First-principles data

Mg2AsI (space group P3m1); PET-OMat-S (machine-learned potential) (remark: without LO-TO splitting); highest phonon wavenumber at q = 0 (without LO–TO splitting) 291 cm^-1
B2 W0.5Mo0.5; optB88-vdW; mean atomic volume 16 Å3/atom
Cd3Se2Te (space group Cmc2_1), (010) in-plane biaxial strain of +1%; PBEsol; mean atomic volume 30 Å3/atom
WSSe, freestanding sheet, +1% uniaxial strain along the shortest lattice vector; WC; ionisation energy 5.4 eV
ordered Cd0.5Hg0.5Se (space group P-4m2), (001) in-plane biaxial strain of +0.5%; PBEsol; E(ε) − E(0) 0.106 meV atom⁻¹; average in-plane stress (tensile positive) 0.162 GPa
SnBi2S2Te2 (space group I-4m2); PBE; E_f -0.1 eV atom⁻¹
Sn2ZnO3 (space group Cmme); LDA; mean atomic volume 17 Å3/atom
Ba2TiSnO6 (space group P4/mmm), +1.2% uniaxial strain along [001]; rigid-ion Morse (force field); mean atomic volume 13 Å3/atom
ordered Zr0.5Ti0.5O2 (space group Cm), (001) biaxial strain, ε∥ = +3%, ε⊥ = 0; rigid-ion Morse (force field) (remark: doubtful); E(ε) − E(0) 29.87 meV atom⁻¹; average in-plane stress (tensile positive) 10.55 GPa
anatase TiO2 (space group I41/amd), -1% biaxial strain in the (001) plane; PET-OMat-S (machine-learned potential); lowest zone-center optical phonon frequency (negative if imaginary) 121.2 cm^-1
PtAs2 (space group Pa-3); SevenNet-0 (machine-learned potential); mean atomic volume 19 Å3/atom; vs measured: volume = 17.71 Å³/atom (diffraction)
GeBi4Te7 (space group P-3m1), (0001) in-plane biaxial strain of +3%; rev-vdW-DF2; E(ε) − E(0) 11.30 meV atom⁻¹; average in-plane stress (tensile positive) 1.757 GPa